Simulation summary

crystal, space group, system, method, remark, result, experiment
In2BSbAs2, Imm2, -1% uniaxial strain along [100], DFT-PBEsol, -, "density of states within about 0.2 eV of the Fermi level 0.159 states/eV per atom; energy relative to the unstrained cell 0.512 meV/atom; uniaxial stress, positive in tension -0.530 GPa", -
MgTi₂O₄, Fd3̄m, -3.6% equibiaxial strain in (111), SOGGA, -, "density of states within about 0.4 eV of the Fermi level 0.563 states/eV per atom; energy relative to the unstrained cell 24.02 meV/atom; mean in-plane stress, positive in tension -9.768 GPa", -
FeCo₅Ga₂, I4/mmm, uniaxially strained by -1% along [100], DFT-PBEsol, -, "density of states within about 0.2 eV of the Fermi level 0.891 states/eV per atom; spin polarisation near the Fermi level -55.52 %; largest spin moment on one atom 2.679 μB; energy relative to the unstrained cell 0.666 meV/atom; uniaxial stress, positive in tension -1.846 GPa", -
CdGe₂O₅, P1̄, -, DFT (r2SCAN), doubtful, hole mass (harmonic mean over directions) 4.129 m_e, -
COS, R3m, +1% equibiaxial strain in (101̄0), rVV10, doubtful, hole mass (harmonic mean over directions) 3.401 m_e, -
rhombohedral LaCuO₃, -, -, DFT (r2SCAN), -, volume 11.5 Å³ per atom, volume = 11.54 Å³/atom (diffraction)
ScTiHf₂Pd₁₂, I4/mmm, "uniaxially strained by -1.5% along [100], zero transverse strain", DFT (r2SCAN), -, calculated band gap 0.00 eV, -
ZnSnO₃, R32, -, hybrid DFT (HSE06), -, calculated band gap 3.11 eV, ZnSnO3 (phase not stated): band gap = 3.5 eV (1e+20 carriers per cm³)
Hf2VPt, P4/mmm, -, DFT-PBEsol, -, volume 17.3 Å³ per atom, -
InGaS3, R3m, -, rev-vdW-DF2, -, volume 20.7 Å³ per atom, -
Hf₃Zr₆Ti₃Fe₂Se₄, P31m, at a pressure of 6 GPa, CHGNet 0.3.0 (machine-learned potential), -, volume 17.8 Å³ per atom, -
MgCr3VTe8, R3m, -, optB88-vdW, -, density of states within about 0.4 eV of the Fermi level 0.392 states/eV per atom; spin polarisation near the Fermi level 57.95 %; largest spin moment on one atom 2.967 μB, -
MnTe₂, Cmce, +1.6% equibiaxial strain in (001), v2-sregTM, -, calculated band gap 0.00 eV, -
TaNiGa₂, P4/mmm, -, AM05, -, volume 14.0 Å³ per atom, -
Na2Sc2As2O, I4/mmm, +2.4% uniaxial strain along [001], DFT-PBEsol, -, volume 20.0 Å³ per atom, -
Cs₂ZnGeSe₄, P4/nbm, -, DFT-PBEsol, -, energy of formation -0.78 eV per atom, -
Nb5MnRh4, P4/mmm, -, DFT (r2SCAN), -, density of states within about 0.2 eV of the Fermi level 0.746 states/eV per atom, -
VB₂F₈, C2/m, -, HSE06+D3(BJ), -, net moment 0.27 μB per atom, -
NaAgGa₂Se₄, I4̄2m, -, DFT-PBEsol, -, energy of formation -0.57 eV per atom, -
HfTiNi₂Ge₄, P4mm, -, DFT-PBEsol, without LO-TO splitting, top optical phonon 274 cm⁻¹, -
Hf₂FeCo₆, C2/m, +3% equibiaxial strain in (010), mBEEF, -, density of states within about 0.2 eV of the Fermi level 0.732 states/eV per atom; spin polarisation near the Fermi level -33.54 %; largest spin moment on one atom 2.431 μB, -
NaLiScSbS₄, P2/m, -, PET-OMAD-S (machine-learned potential), -, volume 19.8 Å³ per atom, -
HfPdAu6, C2/m, C2/m order with 83% unlike pairs, DFT-PBEsol, -, density of states within about 0.4 eV of the Fermi level 0.450 states/eV per atom; energy relative to the C2/m order with 50% unlike pairs 24.60 meV/atom, -
BaZrSe₃, I4/mcm, -, hybrid DFT (HSE06), doubtful: two programs disagree under PBEsol, shear modulus (Hill average) 26.74 GPa; Young's modulus (Hill average) 70.35 GPa; elastic constant C44 16.87 GPa; Poisson's ratio (Hill average) 0.316; longitudinal speed of sound in a polycrystal 4.251 km/s; transverse speed of sound in a polycrystal 2.207 km/s, -